r2SCAN+rVV10 gives alpha-La2S3 a volume of 25 Å³ per atom. In experiments on it, the volume is 25.78 Å³/atom (diffraction).

r2SCAN gives Co3Sn4 (C2/m) a volume of 18 Å³ per atom.

rev-vdW-DF2 predicts that Ba4InO (Cmcm) has a volume of 36 Å³ per atom.

r2SCAN gives Fe2B2O5 (P-1) a volume of 10 Å³ per atom.

r2SCAN predicts that Sc5MgAl4 (P4/mmm) has a volume of 20 Å³ per atom.

HSE06 predicts that MgHgO2 (R-3m) has a volume of 13 Å³ per atom.

PBEsol predicts that Ni2VAl (Fm-3m) has a volume of 12 Å³ per atom.

PBEsol gives Ag2GeSeS2 (Cmc2_1) a volume of 23 Å³ per atom.